Computed values

Q: What does HISS+SOC give for BaCaIrAgN (Imma, No. 74) (+0.5% biaxial strain in the (001) plane)?
A: The computed bandgap energy is 0.0 eV.

Task: estimate the DFT (r2SCAN) result for Ti3SnO8 (C222).
Answer: ρ 4.470 g/cm3, mean nearest-neighbour (NN) spacing 1.944 Å, a-axis length 5.405 Å, b-axis lattice constant 9.921 Å, lattice constant c 5.408 Å and mean bond length at the Ti site for 6-fold coordination 1.966 Å

Task: estimate the DFT-PBEsol result for HfZr$_2$TiN$_4$ (Pmm2, No. 25) (remark: without LO-TO splitting).
Answer: highest optical phonon frequency at Γ 575 cm⁻¹

Task: estimate the DFT (r2SCAN) result for AlBN$_2$ (P$\bar{4}$m2, No. 115) (+2.25% shear strain between [100] and [001]).
Answer: mean nearest-neighbour (NN) spacing 1.684 Å, shortest center-to-vertex distance in the B coordination polyhedron 1.629 Å and maximum distance from B to its first-shell neighbors 1.670 Å

Q: What does DFT (LDA) give for ordered Hf$_{0.5}$Zr$_{0.5}$Al$_2$ (F$\bar{4}$3m, No. 216)?
A: The electronic DOS in a window of about ±0.2 eV centered on the Fermi energy is 0.353 states/eV per atom.

Q: What does SevenNet-l3i5 (machine-learned potential) give for YScAgIn (F$\bar{4}$3m, No. 216)?
A: The G$_{Hill}$ is 14.01 GPa, the E$_{Hill}$ is 39.14 GPa, the elastic modulus C$_{11}$ is 75.84 GPa, the elastic modulus C$_{12}$ is 56.56 GPa, the elastic modulus C$_{44}$ is 18.00 GPa and the Poisson's ratio ν$_H$ in the Hill approximation is 0.396.

Task: estimate the DFT-PBEsol result for Na2HgSiS3Se (Cm) (remark: without LO-TO splitting).
Answer: highest optical phonon frequency at Γ 533 cm⁻¹

Q: What does WC give for ordered MoGe$_{0.4}$Si$_{0.6}$ (P4/mmm, No. 123)?
A: The electronic DOS in a window of about ±0.2 eV centered on the Fermi energy is 0.982 states/eV per atom.

Task: estimate the PBEsol+D3(BJ) result for CaMgTe$_2$ (R$\bar{3}$m, No. 166).
Answer: orientationally averaged effective hole mass (harmonic average) 0.320 m₀

Q: What does DFT-PBEsol give for TiRhZn (P-3m1)?
A: The electronic DOS in a window of about ±0.2 eV centered on the Fermi energy is 0.556 states/eV per atom, the G$_{Hill}$ is 46.76 GPa, the E$_{Hill}$ is 128.8 GPa, the elastic modulus C$_{11}$ is 285.7 GPa, the elastic modulus C$_{12}$ is 131.9 GPa and the elastic modulus C$_{13}$ is 111.8 GPa.

Task: estimate the HSE12s result for La$_2$NiAg (P4/mmm, No. 123).
Answer: computed bandgap energy 0.0 eV

Q: What does PBE0-1/3 give for Sn$_3$Si$_2$Ge (Imm2, No. 44)?
A: The polycrystalline transverse sound velocity is 2.997 km s⁻¹ and the Debye temperature Θ$_D$ from the average sound velocity is 328.9 K.

Task: estimate the HISS result for MgCdZn$_2$S$_4$ (Cm, No. 8) (+0.8% biaxial strain in the (001) plane).
Answer: computed lowest direct bandgap 3.569 eV

Q: What does DFT (r2SCAN) give for Ba$_2$Mn$_4$PbGe$_3$ (Amm2, No. 38) (remark: doubtful: it relaxed to a cell whose proportions differ from the given one's by over 8%)?
A: The magnetic moment per atom is 1.6 μB/atom.

Q: What does AM05 give for CsAgSiC (Ama2, No. 40) (remark: doubtful: it relaxed to a cell whose proportions differ from the given one's by over 8%)?
A: The heat of formation is 0.7 eV atom⁻¹.

Q: What does PET-OMat-S (machine-learned potential) give for NaAu$_2$Cl$_3$ (I4/mmm, No. 139) (remark: doubtful: it relaxed to a cell whose proportions differ from the given one's by over 8%)?
A: The minimum optical phonon frequency ω$_{min}$ at the Γ point (imaginary modes negative) is -99.51 cm⁻¹.

Task: estimate the DFT (r2SCAN) result for Mg$_4$MoTeO$_{10}$ (Amm2, No. 38).
Answer: orientationally averaged effective hole mass (harmonic average) 2.000 m₀ and max. Γ phonon freq. (computed cell) 850.3 cm⁻¹

Q: What does PET-OMat-S+D3(BJ) (machine-learned potential) give for Mg2CdHg4Se7 (R3m)?
A: The elastic modulus C$_{44}$ is 12.26 GPa, the Poisson's ratio ν$_H$ in the Hill approximation is 0.367, the isotropic aggregate V$_P$ is 3.236 km s⁻¹, the polycrystalline transverse sound velocity is 1.482 km s⁻¹ and the Debye temperature Θ$_D$ from the average sound velocity is 163.1 K.

Q: What does DFT (LDA) give for CaTlInBr$_4$ (Cm, No. 8) (remark: doubtful: it includes the strain energy of another functional's geometry)?
A: The heat of formation is -1.5 eV atom⁻¹.

Q: What does PET-MAD-S 1.6 (machine-learned potential) give for SrAg$_2$Zn$_2$ (I4/mmm, No. 139) (remark: without LO-TO splitting)?
A: The highest optical phonon frequency at Γ is 177 cm⁻¹.

Task: estimate the DFT (LDA) result for TiPtSSe$_3$ (Pm, No. 6) (+1.5% biaxial strain in the (100) plane).
Answer: electronic DOS in a window of about ±0.2 eV centered on the Fermi energy 0.109 states/eV per atom

Task: estimate the DFT (r2SCAN) result for Ni$_2$P (Fm$\bar{3}$m, No. 225).
Answer: electronic DOS in a window of about ±0.2 eV centered on the Fermi energy 0.780 states/eV per atom, average electron speed at the Fermi level 4.713 10⁵ m/s, G$_{Hill}$ 64.83 GPa, E$_{Hill}$ 175.4 GPa, elastic modulus C$_{11}$ 253.3 GPa and elastic modulus C$_{12}$ 170.9 GPa

Task: estimate the DFT (r2SCAN) result for CaNiRuGe2 (I-4m2).
Answer: a-axis length 4.033 Å, lattice constant c 10.53 Å, ρ 6.695 g/cm3, mean nearest-neighbour (NN) spacing 2.546 Å and mean bond length at the Ca site for 16-fold coordination 3.233 Å

Q: What does DFT (r2SCAN) give for Pd$_3$LiAg$_2$O$_6$ (P2/m, No. 10)?
A: The computed bandgap energy is 0.0 eV.

Task: estimate the hybrid DFT (HSE06) result for Ag$_2$In$_2$GeO$_6$ (C2/m, No. 12).
Answer: a-axis length 5.433 Å, b-axis lattice constant 9.480 Å, lattice constant c 6.344 Å, ρ 6.315 g/cm3, mean nearest-neighbour (NN) spacing 1.992 Å and conventional unit cell angle β 98.76 deg

Task: estimate the hybrid DFT (HSE06) result for LiRuF$_6$ (P312, No. 149) (+1.2% biaxial strain in the (0001) plane) (remark: without LO-TO splitting).
Answer: highest optical phonon frequency at Γ 673 cm⁻¹

Task: estimate the hybrid DFT (HSE06) result for AgCuCdSiS$_4$ (I$\bar{4}$, No. 82).
Answer: heat of formation -0.6 eV atom⁻¹

Q: What does r2SCAN+SOC give for Au4InSn3 (Pmm2)?
A: The heat of formation is -0.2 eV atom⁻¹.

Task: estimate the HSE06+BSE result for BeS (P-3m1).
Answer: lowest direct exciton binding energy 0.737 eV, lowest bright exciton energy 5.321 eV and n$_{BSE}$(589 nm) 2.291

Q: What does PET-OMat-S (machine-learned potential) give for YAlO$_3$ (Pnma, No. 62) (at 3 GPa)?
A: The V/N is 10 Å³/atom.
In experiments on YAlO3 (P63/mmc) at ambient pressure, the volume is 12.34 Å³/atom (diffraction).

Q: What does PET-OMAD-S (machine-learned potential) give for TaVNi6 (Cmmm) (+1% uniaxial strain along [100])?
A: The minimum optical phonon frequency ω$_{min}$ at the Γ point (imaginary modes negative) is 118.5 cm⁻¹.

Q: What does r2SCAN+D3(BJ)-ATM give for Zn$_2$As$_3$Br (C2/c, No. 15)?
A: The computed bandgap energy is 1.6 eV.